Compound  Space group  Case  Method  Remark  Result  lab value
perovskite-type BRh3Y  Pm-3m, no. 221  -  LDA  -  D(E) averaged from about 0.2 eV below to about 0.2 eV above EF 0.665 states/eV per atom  -
Fe3Pt2Ni3  Pmmm  +1% biaxial strain in the (010) plane  PBEsol  -  D(E) averaged from about 0.2 eV below to about 0.2 eV above EF 0.713 states/eV per atom; spin polarization ratio near the Fermi energy -44.63 %; highest spin magnetic moment among all atomic sites 2.868 μB; E(ε) − E(0) 2.167 meV/atom; mean biaxial stress (tension positive) 2.823 GPa  -
calcium difluoride (CaF2)  Fm-3m, no. 225  -  PBE  -  bulk elastic modulus 78 GPa  bulk modulus 86 GPa (from measured single-crystal elastic constants)
ScAl2N3  P3m1  +1% biaxial strain in the (0001) plane  PBEsol  without LO-TO splitting  highest-frequency Γ mode without LO–TO splitting 755 cm^-1  -
wurtzite aluminium arsenide  P6_3mc, no. 186  -  RPBE  -  volume per atom 24.1 Å³ per atom  AlAs (F-43m): volume 22.67 Å³/atom (diffraction)
HfO2PbS  P4/mmm, no. 123  at 12 GPa  r2SCAN  -  volume per atom 16.1 Å³ per atom  -
C12Cd  -  freestanding sheet  PBEsol  doubtful  thickness d from the bottommost to the topmost atom 7.307 Å  -
SnSiO4  P-6m2  -  r2SCAN  -  calculated energy gap 3.54 eV  -